Simulation summary

According to r2SCAN, ferroelectric Sn2P2S6 has a volume per atom of 24.6 A^3/atom. Experiment gives Sn2P2S6 (Pc) a volume of 22.86 Å³/atom (diffraction). According to LDA, Tl2TeI6 (P2_1/c, #14) has a volume per atom of 36.6 A^3/atom. When it is measured, the volume is 40.12 Å³/atom (diffraction). At the r2SCAN+D3 level, Cr2(SO4)3 (R-3, #148) (remark: D3 may have made this false) shows a volume per atom of 12.5 A^3/atom. In experiments on it, the volume is 12.30 Å³/atom (diffraction). At the r2SCAN level, beta-BeI2 shows a volume per atom of 35.7 A^3/atom. Experiment gives it a volume of 33.01 Å³/atom (diffraction). At the vdW-DF2 level, Bi12TiO20 (I23, #197) shows a volume per atom of 17.9 A^3/atom. Experiment gives it a volume of 16.09 Å³/atom (293 K, diffraction). At the vdW-DF3-opt2 level, cubic perovskite KMnF3 (Pm-3m) shows a volume per atom of 14.6 A^3/atom. As measured, it has a volume of 14.66 Å³/atom (190 K, diffraction). According to revTPSS, ThOS (P4/nmm, #129) has a volume per atom of 17.7 A^3/atom. As measured, it has a volume of 17.66 Å³/atom (diffraction). According to r2SCANh, Ba4Ag3Ge20 (Pm-3n, #223) has a volume per atom of 23.7 A^3/atom. Experiment gives it a volume of 23.59 Å³/atom (diffraction). According to BLYP, V2C (Pbcn, #60) has a volume per atom of 11.3 A^3/atom. As measured, it has a volume of 10.99 Å³/atom (diffraction). At the SCAN level, Nd10OSe14 (I4_1/acd, #142) shows a volume per atom of 25.6 A^3/atom. When it is measured, the volume is 25.10 Å³/atom (293 K, diffraction). According to r2SCAN+D4, ε-FeSi has a volume per atom of 10.6 A^3/atom. According to PBE, Ba(N3)2 (P2_1/m, #11) has a volume per atom of 16.8 A^3/atom.